First-principles data

Crystal; Symmetry; System; Method; Remark; Result; observed
ε-InSe; -; uniaxial strain ∥ [112̄0]: +3.6%; r2SCAN+D3(BJ); -; computed direct band gap 0.556 eV; unstrained InSe (P-6m2): band gap = 1.31 eV (4 K, near-band-edge photoluminescence peak)
monoclinic Mo₄ZrHfO₁₆; Pm; under biaxial strain of +1.6% in the (001) plane, other dimensions fixed; WC; -; computed band gap 3.15 eV; -
tetragonal NiRhMo₂; P4/mmm; -; DFT-HSE06; -; enthalpy of formation 0.00 eV per atom; -
La3Ag3Si2Ge; P-62m; -; DFT-r2SCAN; -; bulk modulus B 74 GPa; -
tetragonal RuMo₂Ti₂; I4/mmm; uniaxial strain ∥ [100]: +2.4%; TPSS; -; "density of electronic states g(E) within roughly 0.2 eV on either side of the Fermi level 0.509 states/eV per atom; energy relative to the unstrained structure 8.719 meV/atom; uniaxial stress σ (positive in tension) 8.188 GPa"; -
orthorhombic CuGe₂P₃; Imm2; -; DFT-r2SCAN; -; Debye temperature derived from elastic moduli 449.4 K; CuGe2P3 (sphalerite, F-43m): Debye temperature = 710 K (calorimetric, high-temperature limit, approximate, from heat capacity at 180-550 K, heat flow calorimetry)
WIrCo2; Cmcm; -1.6% biaxial strain in the (010) plane; DFT-PBEsol; -; net magnetic moment μ 0.11 μB/atom; -
SrZnAsH; R-3m; -; DFT-PBEsol; -; conduction-band effective mass 0.38 m_0; -
tetragonal Zn₄FeSc₂Ge₂; I4/mmm; in the Sc₂FeAl₄Ge₂ lattice; HISS; -; net magnetic moment μ 0.28 μB/atom; -
monoclinic CoNa₂F₂Cl₂; C2/m; 90° spin spiral; DFT-PBEsol; doubtful: the cells may be in different spin or electronic states, so their differences needn't come from the stated change; total energy relative to the calculation initialised with parallel magnetic moments -41.61 meV per Co atom; -
triclinic C₃₀H₁₂O₄; P1̄; at a pressure of 4 GPa; HSE06+D3; -; "computed direct band gap 1.897 eV; harmonic mean of the directional hole effective masses 1.189 m_0"; C30H12O4 (P-1): optical gap = 2.2 eV (film, UV-vis absorption onset)
monoclinic Al₇Co₂Nb₂Ta; Cm; uniaxially strained by +1.5% along [010], zero transverse strain; rMS-RPBEl; -; density of electronic states g(E) within roughly 0.4 eV on either side of the Fermi level 0.638 states/eV per atom; -